Computed values

| formula | space group | system | theory | remark | result | observed |
|---|---|---|---|---|---|---|
| MgH6Cu3O6Cl2 | P-3m1, no. 164 | - | DFT (r2SCAN) | - | cell length a 6.230 Å; unit cell dimension c 5.776 Å | a = 6.273, c = 5.747 Å (293 K, diffraction) |
| Ge2MnSe4 | R-3m, no. 166 | - | rVV10 | doubtful: two programs disagree under rVV10 | spin polarisation near the Fermi level -3.15 % | - |
| VCr(110) | Imma, no. 74 | 3.5-Å-thick slab | DFT (r2SCAN) | doubtful | specific surface energy 3.24 J m-2 | - |
| TiPtCu4 | F-43m, no. 216 | Ta_Ti defect, on 1 of 4 sublattice sites | HISS | - | DOS within ~0.4 eV of E_F 0.273 states/eV per atom | - |
| VSn3S4Se4 | P2/m | - | r²SCAN+D3(BJ) | - | DOS within ~0.4 eV of E_F 0.269 states/eV per atom; spin polarisation near the Fermi level 48.07 %; largest local magnetic moment (spin contribution) 1.263 Bohr magnetons | - |
| MoIr3(0001) | P63/mmc, no. 194 | 8.7-Å-thick slab | mBEEF | - | DOS within ~0.2 eV of E_F 0.725 states/eV per atom | - |
| C54 TiSi2 | Fddd, no. 70 | Pb_Si defect, on 1 of 24 sublattice sites | hybrid DFT (HSE06) | - | DOS within ~0.4 eV of E_F 0.287 states/eV per atom | - |
| luzonite (Cu3AsS4) | - | Ag_As defect, on 1 of 4 sublattice sites | r²SCAN+rVV10 | - | DOS within ~0.4 eV of E_F 0.410 states/eV per atom | - |
| AuCoF6 | P-1 | sheet, 1 layer | DFT (PBEsol) | - | electron affinity (EA) 7.28 eV | - |
| VGa3(100) | I4/mmm, no. 139 | 3.7-Å-thick slab | DFT (PBEsol) | - | DOS within ~0.2 eV of E_F 0.923 states/eV per atom; largest local magnetic moment (spin contribution) 1.479 Bohr magnetons | - |
| PdAuSb2 | - | thin (10-10)-oriented layer, ca. 15 Å thick, outermost antimony exchanged for bismuth | DFT (PBEsol) | - | DOS within ~0.2 eV of E_F 0.454 states/eV per atom | - |
| Ti2NbMoFe2 | C2/m, no. 12 | - | MACE-MPA-0 (machine-learned potential) | - | mean atomic volume 15.2 Å^3/atom | - |
| Ba2TeH2 | I4/mmm, no. 139 | - | DFT (PBEsol) | without LO-TO splitting | maximum zone-center phonon frequency (no LO-TO splitting) 793 cm-1 | - |
| Zr2CuAl5 | Pbam, no. 55 | Hf_Zr defect, on 1 of 8 sublattice sites | MS-PBEl | - | DOS within ~0.4 eV of E_F 0.265 states/eV per atom | - |
| Tl2PtCl4Br2 | I4/mmm | - | DFT (PBEsol) | - | hole effective mass m_h* harmonically averaged over directions 1.008 mₑ | - |
| TiRu2Ni3Al4 | P4mm | (110) surface, 4.2 Å film | hybrid DFT (HSE06) | doubtful: it includes the strain energy of another functional's geometry | specific surface energy 2.11 J m-2 | - |
| PtPdV6SiGe3 | Pm, no. 6 | - | DFT (r2SCAN) | - | calculated density 8.502 g/cm^3; average nearest-neighbor distance 2.497 Å; cell length a 5.294 Å; b-axis length 4.101 Å; unit cell dimension c 7.693 Å; lattice angle β of the conventional cell 94.02 degrees | - |
| Ba2SeTe | P4/mmm | (110) surface, 10.1 Å film | HISS+SOC | - | electron affinity (EA) 2.22 eV | - |
| La2AsTe | R3m | P substituting for Te, 1 in 13 | DFT (PBEsol) | - | ΔE_sub 0.96 eV | - |
| Cr3Si4 | I4/mmm, no. 139 | - | hybrid DFT (HSE06) | - | computed band-gap energy 0.00 eV | - |
| Y3RhPd2InSn2(110) | Amm2, no. 38 | 7.1-Å-thick slab | DFT (PBEsol) | - | computed band-gap energy 0.00 eV | - |
| SrNi2In2 | - | thin (001)-oriented layer, roughly 10 angstroms thick, using the ordered phase's crystallographic axes, outermost indium atoms replaced by thallium | DFT (PBEsol) | doubtful | DOS within ~0.2 eV of E_F 0.698 states/eV per atom | - |
| TaTiP2 | Pc | - | DFT (PBEsol) | - | DOS within ~0.4 eV of E_F 0.662 states/eV per atom; excess enthalpy over a mechanical mixture of I41md TiP and I41md TaP 1.710 meV/atom | - |
| TiCo2NiSi2 | P21/m, no. 11 | neutral C_i defect, 24-atom host supercell | DFT (r2SCAN) | - | DOS within ~0.4 eV of E_F 0.554 states/eV per atom | - |
| wolframite-type ScNbO4(010) | P2/c, no. 13 | 11.3-Å-thick slab | r²SCAN+D3(BJ)-ATM | - | valence band maximum below the vacuum level 7.37 eV | - |
| Y2MnCuC | P4/mmm | neutral Cu-on-Mn antisite, 30-atom cell, from the pure elements | r²SCAN+rVV10 | not the ground state | formation energy 0.26 eV | - |
| U2Ni2Sn | P4/mbm, no. 127 | - | DFT (PBEsol) | - | heat of formation -0.15 eV per atom | - |
| Fe3As(111) | Pm-3m, no. 221 | 8.3-Å-thick slab | DFT (PBEsol) | - | specific surface energy 1.41 J m-2 | - |
| Sn2GeSi | I-42d, no. 122 | - | r²SCAN+rVV10+SOC | - | mean atomic volume 27.6 Å^3/atom | - |
| CoNiCu3(11-20) | R3m, no. 160 | 6.2-Å-thick slab | DFT (r2SCAN) | - | average nearest-neighbor distance 2.407 Å; film thickness measured between the outermost atomic centers 4.931 Å; minimum distance between any two atoms 2.327 Å | - |
| Mg2In3MnS8 | R-3m, no. 166 | - | hybrid DFT (HSE06) | - | DOS within ~0.4 eV of E_F 0.130 states/eV per atom; spin polarisation near the Fermi level 99.87 %; largest local magnetic moment (spin contribution) 4.213 Bohr magnetons | - |
| TiRhAs | F-43m | (110) surface, 6.2 Å film | SCAN+rVV10 | - | workfunction 4.23 eV | - |